Simulation summary

* ordered Ta0.5Nb0.5Mo4 (Cmmm), +2% biaxial strain in the (001) plane: GGA-PBEsol (remark: doubtful) N(E) within ~0.2 eV of EF 0.502 states/eV per atom, elastic strain energy 14.23 meV/atom
* Ta3WCo2 (Fmm2): EAM (force field) (remark: without LO-TO splitting) ω_max(Γ) 315 cm⁻¹
* MgGe2HgTe4 (P2/m): GGA-PBEsol average volume per atom 26.2 Å3/atom
* HfTaSe4 (P2/m): rVV10 average volume per atom 24.1 Å3/atom
* VB (vanadium monoboride) (Pnma): r2SCAN+rVV10 N(E) within ~0.2 eV of EF 0.246 states/eV per atom
* H6O2ICl (R3m), -1% biaxial strain in the (0001) plane: HSE06+D3 lowest zone-center optical phonon frequency (negative if imaginary) 56.70 cm⁻¹
* NbZrAs (I4/mmm), -0.8% biaxial strain in the (001) plane: r²SCAN lowest zone-center optical phonon frequency (negative if imaginary) 112.0 cm⁻¹
* Mn3Ir3CrV (P-6m2): HSE (remark: doubtful: a missing or small moment may come from starting with too little spin, or none) enthalpy of formation 0.78 eV per atom
* Al4Sn2TeS (I-4): GGA-PBEsol bulk elastic modulus 50 GPa
* Rh3CuSc2Si4 (C222): LDA (remark: doubtful: it includes the strain energy of another functional's geometry) enthalpy of mixing ΔH_mix from the I4/mmm end members ScRh2Si2 and ScCu2Si2 19.36 meV/atom
* ordered Cd0.25Mg0.75O (R3m): PET-OMat-S (machine-learned potential) lowest zone-center optical phonon frequency (negative if imaginary) 63.24 cm⁻¹
* CaMnSn (P4/nmm): r²SCAN cell length a 4.507 Å, c-axis lattice parameter 7.425 Å, density ρ 4.706 g/cm^3, average nearest-neighbor distance ⟨dNN⟩ 2.965 Å; vs expt.: a = 4.484, c = 7.507 Å (diffraction)
* Ga3InZn (Cm): GGA-PBEsol (remark: without LO-TO splitting) ω_max(Γ) 226 cm⁻¹
* Sb3O4Br (P4/mmm): LAK calculated E_gap 1.35 eV
* chalcopyrite silver thiogallate (I-42d): r2SCAN+D3(BJ) lowest zone-center optical phonon frequency (negative if imaginary) 31.43 cm⁻¹, relative permittivity εr (electronic contribution, averaged over directions) 6.253, mean long-wavelength refractive index 2.501; vs expt.: electronic permittivity 5.7 (chalcopyrite), refractive index 2.4 (chalcopyrite, mid-infrared)
* Hg2Li2PSb (R3m), -0.5% uniaxial strain along [1-100]: GGA-PBEsol N(E) within ~0.2 eV of EF 0.097 states/eV per atom, elastic strain energy 0.091 meV/atom, σ_uniaxial (tensile > 0) -0.267 GPa
* ordered GaAs0.25Sb0.75 (P3m1), on the lattice of In4AsSb3: GGA-PBEsol (remark: without LO-TO splitting) ω_max(Γ) 191 cm⁻¹
* TlNa2PO4 (Imm2): evGW@r2SCAN calculated E_gap 6.09 eV
* Ga2Au2MgBa (P-3m1): MACE-MPA-0 (machine-learned potential) (remark: without LO-TO splitting) ω_max(Γ) 199 cm⁻¹
* LiY2Si2 (P4/mbm), on the lattice of Y2IrSi2: AM05 (remark: doubtful) N(E) within ~0.2 eV of EF 0.488 states/eV per atom
* AlCoGe (P4/nmm): GGA-PBEsol polycrystalline transverse sound velocity 3.358 km/s, θD from elastic constants 463.6 K
* MgHfNiZn (F-43m), on the lattice of MgHfPtZn: revTPSS N(E) within ~0.2 eV of EF 0.577 states/eV per atom, mean Fermi speed 3.971 10⁵ m/s, maximum local spin moment 0.000 μB
* Al3Sc2YN6 (P-3m1): WC (remark: doubtful: it includes the strain energy of another functional's geometry) enthalpy of formation -1.80 eV per atom
* Be2KBO3F2 (R32), -2.25% biaxial strain in the (10-10) plane: r²SCAN average volume per atom 11.2 Å3/atom; vs expt.: unstrained Be2KBO3F2 (R32): volume 11.78 Å³/atom (diffraction)